With rev-vdW-DF2, we obtain for Cr₂BiBr₂I (Pmm2) a density of states within about 0.2 eV of the Fermi level of 0.468 states/eV per atom, a spin polarisation near the Fermi level of 83.20 % and a largest spin moment on one atom of 3.393 μB. Calculations on La2AgCuSi2 (P-6m2) (+0.8% uniaxial strain along [0001]) with PBEsol yield a density of states within about 0.2 eV of the Fermi level of 0.667 states/eV per atom, an energy relative to the unstrained cell of 0.388 meV/atom and a uniaxial stress, positive in tension of 0.638 GPa. With r2SCAN, we obtain for Ca₃Hf₃Cd₂C₂ (P4̄m2) (biaxial ε_∥ = -3%, (001) plane) (remark: doubtful: the average over energy may be far from the value at the Fermi level itself, and can even change the other way) a density of states within about 0.2 eV of the Fermi level of 0.674 states/eV per atom. With LDA, we obtain for FePtNi₆ (Fm3̄m) a density of states within about 0.2 eV of the Fermi level of 1.188 states/eV per atom, a spin polarisation near the Fermi level of -64.57 % and a largest spin moment on one atom of 2.891 μB. With PW91, we obtain for L12 MnPd₃ (Pm3̄m) a density of states within about 0.2 eV of the Fermi level of 0.918 states/eV per atom, a mean Fermi velocity of 3.542 10⁵ m/s, a spin polarisation near the Fermi level of -17.12 % and a largest spin moment on one atom of 3.975 μB. In the lab, MnPd3 (I4/mmm) shows an ordered moment of 4 μB (for Mn, give or take 0.2, by neutron diffraction, on a polycrystal). With LAK, we obtain for Pb₃Ge₂Si (P3m1) (at p = 1.5 GPa) a density of states within about 0.2 eV of the Fermi level of 0.115 states/eV per atom. Calculations on NbS₂ (P6₃/mmc) with LDA (VWN) yield a density of states within about 0.2 eV of the Fermi level of 0.853 states/eV per atom. Calculations on CsCl-type CoSi (Pm3̄m) with LDA yield a density of states within about 0.2 eV of the Fermi level of 0.966 states/eV per atom, a mean Fermi velocity of 2.737 10⁵ m/s, a spin polarisation near the Fermi level of -26.07 % and a largest spin moment on one atom of 0.185 μB.